Experimentally, Fe3Sn (D0_19, P63/mmc) has an ordered moment of 2.27 μB (for Fe, 77 K). Experimentally, Fe3Sn (P63/mmc) has a saturation magnetisation of 1.48 T (300 K). Calculations on Fe3Sn (Pm-3m) with DFT (r2SCAN) yield a largest atomic moment of 2.81 μB, a magnetisation of 1.65 T and a size of the spin polarisation at Fermi level of 14 %.
With DFT (r2SCAN), we obtain for FeIr (Pm-3m) a largest atomic moment of 3.35 μB, a magnetisation of 0.00 T, a size of the spin polarisation at Fermi level of 0.0 % and a lead of parallel spins over the best other order of -138 meV per magnetic atom.
Calculations on layered LiTiO2 with DFT (r2SCAN) (remark: the magnetic order is undecided) yield a largest atomic moment of 0.65 μB, a magnetisation of 0.00 T, a size of the spin polarisation at Fermi level of 0.0 % and a lead of parallel spins over the best other order of -3.5 meV per magnetic atom.
Calculations on CaCu5-type YNi5 with DFT (r2SCAN) yield a largest atomic moment of 0.51 μB, a magnetisation of 0.28 T, a size of the spin polarisation at Fermi level of 52 % and a lead of parallel spins over the best other order of 25 meV per magnetic atom.
With DFT (r2SCAN), we obtain for Th2In (P63/mmc) (remark: the magnetic order is undecided) a largest atomic moment of 0.15 μB, a magnetisation of 0.05 T, a size of the spin polarisation at Fermi level of 15 % and a lead of parallel spins over the best other order of 0.7 meV per magnetic atom.
Measurements on KCoF3 (Pm-3m) find an ordered moment of 3.33 μB (powder, for Co, neutron diffraction). Calculations on perovskite potassium trifluorocobaltate(II) with r2SCAN+U yield a largest atomic moment of 2.63 μB, a magnetisation of 0.00 T and a lead of parallel spins over the best other order of -45 meV per magnetic atom.
With DFT (r2SCAN), we obtain for LiCoAs (Pnma) a largest atomic moment of 0.75 μB, a magnetisation of 0.00 T, a size of the spin polarisation at Fermi level of 0.0 % and a lead of parallel spins over the best other order of -6 meV per magnetic atom.
With DFT (r2SCAN), we obtain for LiGdReH6 (R3m) (remark: the magnetic order is undecided) a largest atomic moment of 6.95 μB, a magnetisation of 1.07 T and a lead of parallel spins over the best other order of 1 meV per magnetic atom.
Calculations on Y6RuI10 (P-1) with r2SCAN+rVV10 yield a largest atomic moment of 0.19 μB, a magnetisation of 0.00 T and a lead of parallel spins over the best other order of -2.7 meV per magnetic atom.
In experiments on MnFeAs (P4/nmm), the ordered moment is 3.6 μB (Cu2Sb type, for Mn, M(II) site, mainly Mn). Calculations on tetragonal MnFeAs with DFT (r2SCAN) yield a largest atomic moment of 3.95 μB and a size of the spin polarisation at Fermi level of 0.0 %.
Measurements on MnRuAs (Fe2P type, P-62m) find a saturation moment per atom of 1.3 μB. With DFT (r2SCAN), we obtain for MnRuAs (P63/mmc) a largest atomic moment of 3.73 μB, a magnetisation of 0.96 T, a size of the spin polarisation at Fermi level of 10 % and a lead of parallel spins over the best other order of 10.4 meV per magnetic atom.
With DFT (r2SCAN), we obtain for Zr6Ti4Sb7 (P-31m) (remark: the magnetic order is undecided) a largest atomic moment of 0.21 μB, a magnetisation of 0.00 T, a size of the spin polarisation at Fermi level of 6 % and a lead of parallel spins over the best other order of 0.0 meV per magnetic atom.
Calculations on Cs6K2O (I4/mmm) with r2SCAN+rVV10 yield a largest atomic moment of 0.03 μB, a magnetisation of 0.02 T and a size of the spin polarisation at Fermi level of 14 %.
With DFT (r2SCAN), we obtain for Co2CrO6 (P-31m) a largest atomic moment of 1.78 μB, a magnetisation of 0.00 T, a size of the spin polarisation at Fermi level of 100 % and a lead of parallel spins over the best other order of 168.7 meV per magnetic atom.
Calculations on Mo3Ir4Sn8 (P-3m1) with DFT (r2SCAN) (remark: the magnetic order is undecided) yield a largest atomic moment of 0.76 μB, a magnetisation of 0.06 T and a size of the spin polarisation at Fermi level of 21 %.
With DFT (r2SCAN), we obtain for Lu3N2 (R-3m) a largest atomic moment of 0.06 μB, a magnetisation of 0.09 T, a size of the spin polarisation at Fermi level of 14 % and a lead of parallel spins over the best other order of 29 meV per magnetic atom.
With DFT (r2SCAN), we obtain for CaYRh4Sn2 (P4/mmm) a largest atomic moment of 0.16 μB, a magnetisation of 0.05 T and a size of the spin polarisation at Fermi level of 22 %.
In experiments on GdRh3B2 (P6/mmm), the saturation moment per atom is 1.283 μB. Calculations on GdRh3B2 (P6/mmm) with DFT (r2SCAN) yield a largest atomic moment of 7.18 μB, a magnetisation of 1.08 T, a size of the spin polarisation at Fermi level of 8 % and a lead of parallel spins over the best other order of 15 meV per magnetic atom.
With DFT (r2SCAN), we obtain for Mn2AuHg (Fm-3m) a largest atomic moment of 4.22 μB, a magnetisation of 0.00 T, a size of the spin polarisation at Fermi level of 0.0 % and a lead of parallel spins over the best other order of -71 meV per magnetic atom.
Calculations on Fe3AlC (R-3m) with DFT (r2SCAN) yield a largest atomic moment of 2.13 μB, a magnetisation of 0.00 T, a size of the spin polarisation at Fermi level of 0.0 % and a lead of parallel spins over the best other order of -82 meV per magnetic atom.
With DFT (r2SCAN), we obtain for NaGaTi2O2 (P-6m2) (remark: the magnetic order is undecided) a largest atomic moment of 0.42 μB, a magnetisation of 0.22 T, a size of the spin polarisation at Fermi level of 39 % and a lead of parallel spins over the best other order of 1 meV per magnetic atom.
Calculations on CaCu5-type lanthanum pentanickel with DFT (r2SCAN) yield a largest atomic moment of 0.49 μB, a magnetisation of 0.25 T, a size of the spin polarisation at Fermi level of 56 % and a lead of parallel spins over the best other order of 27 meV per magnetic atom.
With DFT (r2SCAN), we obtain for BaTiCuAs2 (I-4m2) a largest atomic moment of 0.61 μB, a magnetisation of 0.08 T, a size of the spin polarisation at Fermi level of 64 % and a lead of parallel spins over the best other order of 0.0 meV per magnetic atom.
With DFT (r2SCAN), we obtain for CsNb3S6 (P-62m) (remark: the magnetic order is undecided) a largest atomic moment of 0.13 μB, a magnetisation of 0.03 T, a size of the spin polarisation at Fermi level of 33 % and a lead of parallel spins over the best other order of 0.0 meV per magnetic atom.
Calculations on LaNiAsN (P-6m2) with DFT (r2SCAN) (remark: the magnetic order is undecided) yield a largest atomic moment of 0.33 μB, a magnetisation of 0.14 T, a size of the spin polarisation at Fermi level of 60 % and a lead of parallel spins over the best other order of 2.2 meV per magnetic atom.
Experimentally, CoCr2O4 (Fd-3m) has a saturation moment per atom of 0.0257 μB (spinel, 0 K). With r2SCAN+U, we obtain for spinel CoCr2O4 (Fd-3m) a largest atomic moment of 2.48 μB, a magnetisation of 0.48 T and a lead of parallel spins over the best other order of -50 meV per magnetic atom.
Measurements on Fe3PtN (Pm-3m) find a saturation moment per atom of 1.58 μB (fcc). Calculations on Fe3PtN (Pm-3m) with DFT (r2SCAN) yield a largest atomic moment of 2.66 μB, a magnetisation of 1.79 T, a size of the spin polarisation at Fermi level of 71 % and a lead of parallel spins over the best other order of 94 meV per magnetic atom.
Calculations on CoIrIn2 (Fm-3m) with DFT (PBEsol) yield a largest atomic moment of 1.00 μB, a magnetisation of 0.00 T, a size of the spin polarisation at Fermi level of 0.0 % and a lead of parallel spins over the best other order of -42 meV per magnetic atom.
With r2SCAN+rVV10, we obtain for ordered MnI1.5Br0.5 (P3m1) (remark: the magnetic order is undecided) a largest atomic moment of 4.54 μB, a magnetisation of 0.00 T and a lead of parallel spins over the best other order of -2 meV per magnetic atom.
Calculations on Na2MnI2Br2 (Cmmm) with r2SCAN+U yield a largest atomic moment of 4.59 μB, a magnetisation of 0.00 T and a lead of parallel spins over the best other order of -1 meV per magnetic atom.
With r2SCAN+rVV10, we obtain for Na2Ti3S6 (R-3) (remark: the magnetic order is undecided) a largest atomic moment of 0.52 μB, a magnetisation of 0.11 T, a size of the spin polarisation at Fermi level of 85 % and a lead of parallel spins over the best other order of 0.0 meV per magnetic atom.
Calculations on Sc3Sb (Pm-3m) with DFT (PBEsol) yield a largest atomic moment of 0.40 μB, a magnetisation of 0.22 T, a size of the spin polarisation at Fermi level of 3 % and a lead of parallel spins over the best other order of 11 meV per magnetic atom.